Computed values

formula	space group	case	expt.	method	remark	result
Ba2GeS4	Pnma, #62	-	-	r²SCAN	-	bulk modulus 35 GPa
FeTiB2O6	C2/c, #15	-	-	r²SCAN+U	-	largest atomic moment 3.93 μB; magnetisation 0.00 T; lead of parallel spins over the best other order -27 meV per magnetic atom
Sr2SiO4 (distrontium silicate)	I4/mmm, #139	-	Sr2SiO4 (phase not stated): formation enthalpy -2270.5 kJ/mol (298 K)	r²SCAN	-	formation energy -3.06 eV per atom
Sr2ScO3Cl (001) surface	P-42_1m, #113	-	-	r²SCAN+rVV10	-	ionization potential 6.18 eV
Be4Ga2Ge3SiN10	C2, #5	-	-	r²SCANh	-	calculated band gap 4.26 eV
BaFe3AsO7	R-3m, #166	-	-	r²SCAN+U, by a search for non-collinear orders	-	net moment with spins free to turn 0.00 μB per formula unit
zinc gallium selenide ZnGaSe2	Cmc2_1, #36	-	-	r²SCAN+rVV10	-	net magnetic moment 0.00 μB per atom
SrCa(CO3)2	R-3, #148	-	-	r²SCAN	-	formation energy -2.43 eV per atom
iron palladium arsenide Fe2PdAs2	I4/mmm, #139	double counting: fixed, bands: r2scan, kelvin: 600	-	r²SCAN+DMFT at 600 K with a fixed double counting	-	magnetic ions' share of the states at the poorer edge of the gap by DMFT, taken as 0 if there is no gap or a wide band sets it 0.00 %
gallium aluminum nitride Ga3Al2N5	Cmc2_1, #36	-	-	r²SCAN	-	net magnetic moment 0.00 μB per atom
SrSiN2	Cmce	-	SrSiN2 (P21/c): volume 13.71 Å³/atom (150 K, diffraction)	SCAN	-	volume 13.6 Å³ per atom
ScTaCo4Al2	P4/mmm	-	-	r²SCAN	-	formation energy -0.49 eV per atom
weberite-type Ag2NiCrF7	Imma, #74	-	-	r²SCAN+U	-	formation energy -2.18 eV per atom
barium manganese scandium sulfide BaMnSc2S5	Cmcm, #63	-	-	r²SCAN+U+rVV10	-	volume 21.7 Å³ per atom
aluminum niobium oxide Al2NbO5	P2_1/c, #14	-	-	r²SCAN	-	net magnetic moment 0.00 μB per atom
CoTe2	Pa-3	-	-	r²SCAN+rVV10	-	largest atomic moment 1.10 μB; magnetisation 0.18 T; size of the spin polarisation at Fermi level 83 %; lead of parallel spins over the best other order 119 meV per magnetic atom
ScInS2	P63/mmc	-	-	HSE06	-	calculated band gap 0.92 eV
tin vanadium oxide Sn3VO5	P2_1/c, #14	-	-	r²SCAN+U+rVV10	-	volume 15.5 Å³ per atom
beryllium nickel chromium oxide BeNiCr2O5	Pbam, #55	-	-	r²SCAN	-	net magnetic moment 0.00 μB per atom
bismuth manganese rhodium selenide BiMnRhSe4	C2/m, #12	-	-	r²SCAN+rVV10	-	density 7.30 g/cm³; energy above competing phases 48 meV/atom; cohesive energy 3.80 eV/atom
GaCrGeS5	P-1, #2	-	-	r²SCAN+rVV10	-	formation energy -0.69 eV per atom
potassium chromium manganese phosphide K3CrMn2P3	Cmme, #67	-	-	r²SCAN	-	volume 22.8 Å³ per atom
Mn-Cu compound Mn3Cu2	I4/mmm, #139	(101) face	-	r²SCAN	-	surface energy 1.96 J/m²
lithium copper telluride LiCuTe	F-43m, #216	(331) face	-	r²SCAN+rVV10	-	surface energy 0.72 J/m²
Y2ZnSe4	Fd-3m	-	-	r²SCAN+rVV10	-	net magnetic moment 0.00 μB per atom
copper silicide Cu8Si	Fm-3m, #225	-	-	r²SCAN	-	net magnetic moment 0.00 μB per atom
ruthenium aluminum silicide RuAl2Si	Cmcm, #63	-	-	r²SCAN	-	formation energy -0.51 eV per atom
VMn3Co8Si4	Pm-3m	(210) surface	-	r²SCAN	-	surface energy 2.71 J/m²
cobalt manganese tungsten oxide CoMn2WO6	P-1, #2	-	-	r²SCAN+U	-	net magnetic moment 0.00 μB per atom
CdMnGeO4	Imma, #74	-	-	r²SCAN+U+rVV10	-	volume 12.0 Å³ per atom
Tc-Co-Pt compound TcCo2Pt	Cmcm, #63	-	-	PBEsol	the magnetic order is undecided	largest atomic moment 0.91 μB; magnetisation 0.00 T; size of the spin polarisation at Fermi level 0.00 %; lead of parallel spins over the best other order -3 meV per magnetic atom
Ag-Al compound Ag2Al	Immm, #71	no spin	-	r²SCAN	-	volume 16.4 Å³ per atom